First-principles data

Task: estimate the LDA result for Au3Ag3In2Sn (space group P3m1).
Answer: volume 21.2 Å³/atom

Task: estimate the PBE result for Al5Cu3 (space group Pmm2).
Answer: volume 14.4 Å³/atom

Q: What does PBE give for Fe2Ni3Pt3 (space group P4mm) (remark: doubtful: it includes the strain energy of another functional's geometry)?
A: The formation energy is -0.14 eV/atom.

Task: estimate the r²SCAN result for ordered Sn1.5Ge0.5SiN4 (space group Pm) ((100) biaxial strain, ε = -0.75%).
Answer: energy relative to the unstrained cell 1.441 meV/atom and mean in-plane stress, positive in tension -2.134 GPa

Q: What does HSE06 give for wurtzite InP (space group P63mc) (at 0.5 GPa)?
A: The theoretical smallest direct gap is 1.317 eV.
In the lab, InP (P63mc) shows a band gap of 1.42 eV (nanostructure, 300 K, photoluminescence).

Q: What does PBEsol give for CuNaSe (space group P4/nmm) (uniaxial [110] strain of +1.2%)?
A: The volume is 18.4 Å³/atom.
Measurements on unstrained CuNaSe (P4/nmm) find a volume of 19.11 Å³/atom (diffraction).

Task: estimate the PBE+D3(BJ) result for Au5Bi (space group R32) (remark: doubtful: it includes the strain energy of another functional's geometry).
Answer: formation energy 0.05 eV/atom

Q: What does r²SCAN+rVV10 give for LaPdSn (space group F-43m)?
A: The volume is 26.6 Å³/atom.

Q: What does PBE give for Ba3ZrHf2O9 (space group P-3m1)?
A: The elastic constant C44 is 103.4 GPa.

Q: What does mBJ give for AlBGaN3 (space group P3m1) (P = 7.5 GPa) (remark: doubtful)?
A: The hole mass (harmonic mean over directions) is 0.674 m_e.

Task: estimate the PBEsol result for AgCuS (space group Cmcm).
Answer: lattice constant a 3.899 Å, lattice constant b 6.715 Å, lattice constant c 8.050 Å, density 6.412 g/cm³, mean distance to the nearest neighbour 2.297 Å and shortest distance from Cu to its first shell of neighbours 2.239 Å
In the lab, it shows a = 4.06, b = 6.66, c = 7.99 Å (diffraction, on the paper's own axes) and a density of 6.26 g/cm³ (stromeyerite, calculated from X-ray cell).

Q: What does rigid-ion Morse (force field) give for O6SnTiZn2 (space group R3) (uniaxial [0001] strain of +1.5%)?
A: The volume is 10.6 Å³/atom.

Task: estimate the PW91 result for Ir5Sn7 (space group I4mm) (uniaxial [001] strain of +3%) (remark: doubtful).
Answer: density of states within about 0.4 eV of the Fermi level 0.376 states/eV per atom

Q: What does PBE give for SbSe3 (space group P4/mmm) (+1.8% shear, axes [001] and [100]) (remark: doubtful)?
A: The mean Fermi velocity is 10.52 10⁵ m/s.

Q: What does r²SCAN+rVV10 give for MoS2Te2Ti (space group P3m1)?
A: The density of states within about 0.2 eV of the Fermi level is 0.292 states/eV per atom.

Task: estimate the PBE result for Ge4SiSn (space group Imm2) ((001) biaxial strain, ε = -1%) (remark: doubtful).
Answer: energy relative to the unstrained cell 1.636 meV/atom

Task: estimate the PBEsol result for BiPbSbTe4 (space group I-4m2) (P = 4 GPa).
Answer: volume 31.7 Å³/atom

Q: What does PBEsol give for Co2PtSi6 (space group P-3m1) (in the unit cell of Co2NiSi6)?
A: The mean distance to the nearest neighbour is 2.229 Å and the mean distance from the Pt site to its 8 nearest neighbours is 2.411 Å.

Task: estimate the SevenNet-l3i5 (machine-learned potential) result for ZnO (space group P63mc).
Answer: formation energy -1.44 eV/atom
Experiment gives ZnO (wurtzite, P63mc) a formation enthalpy of -350 kJ/mol (300 K).

Q: What does HSE03 give for h-NSc (space group P6_3/mmc)?
A: The theoretical smallest direct gap is 2.096 eV.
In the lab, NSc (rock-salt, Fm-3m) shows a smallest direct gap of 2.1 eV.

Q: What does rev-vdW-DF2 give for h-BN (space group P63/mmc) (+1% uniaxial strain along [1-100]) (remark: without LO-TO splitting)?
A: The highest zone-center phonon is 1332 cm-1.
Experimentally, unstrained BN (hexagonal, AA' stacking, P63/mmc) has a highest zone-centre phonon of 1367 cm⁻¹ (infrared spectroscopy).

Task: estimate the PET-OMat-S (machine-learned potential) result for ordered MgS0.2Te0.8 (space group R3m).
Answer: shear modulus (Hill average) 12.10 GPa, Young's modulus (Hill average) 32.63 GPa, elastic constant C11 54.18 GPa, elastic constant C12 27.54 GPa, elastic constant C13 23.58 GPa and elastic constant C33 64.74 GPa

Q: What does SevenNet-l3i5 (machine-learned potential) give for AgMg14Sb (space group P-6m2)?
A: The bulk modulus is 41 GPa.

Task: estimate the PBEsol result for ordered Hf0.25Zr0.75O2 (space group P-4m2) (+3% biaxial (001) strain at constant perpendicular cell length).
Answer: electron effective mass 0.78 m_e

Task: estimate the MACE-MPA-0 (machine-learned potential) result for Ga2InSb3 (space group R3).
Answer: formation energy -0.14 eV/atom

Task: estimate the PBEsol result for O8Sn3Zn2 (space group C2/m) (P = 1.5 GPa).
Answer: lattice constant a 9.793 Å, lattice constant b 6.126 Å, lattice constant c 5.404 Å, density 6.394 g/cm³, mean distance to the nearest neighbour 2.024 Å and shortest distance from Sn to its first shell of neighbours 2.032 Å

Q: What does PBEsol give for Ba2HfO6Pb (space group P4/mmm) ((001) biaxial strain, ε = +1.5%)?
A: The lattice constant a is 4.274 Å, the lattice constant c is 8.337 Å, the density is 8.247 g/cm³, the mean distance to the nearest neighbour is 2.270 Å, the shortest distance from Ba to its first shell of neighbours is 2.970 Å and the longest distance from Ba to its first shell of neighbours is 3.022 Å.

Q: What does PET-MAD-S 1.6 (machine-learned potential) give for ordered Sn0.5Ge0.5 (space group P6_3mc)?
A: The volume is 29.1 Å³/atom.

Q: What does PBEsol give for NbO6RuSr2 (space group I4/m) (uniaxial [110] strain of -1%)?
A: The lattice constant c is 7.972 Å, the density is 6.287 g/cm³, the mean distance to the nearest neighbour is 2.102 Å, the shortest distance from Sr to its first shell of neighbours is 2.624 Å, the longest distance from Sr to its first shell of neighbours is 2.990 Å and the mean transverse strain is 0.214 %.

Q: What does PBEsol give for ordered In0.25Ga0.75Sb (space group P3m1) ((0001) biaxial strain, ε = -3%)?
A: The volume is 28.7 Å³/atom.

Q: What does PET-MAD-S 1.6 (machine-learned potential) give for ordered Sc0.8Al0.2N (space group R-3m) (+2.4% uniaxial deformation along [0001], cell otherwise fixed)?
A: The energy relative to the unstrained cell is 8.684 meV/atom and the uniaxial stress, positive in tension is 10.72 GPa.

Task: estimate the mBJ result for ordered Sc0.125Ga0.125Al0.75N (space group C2/m).
Answer: hole mass (harmonic mean over directions) 0.593 m_e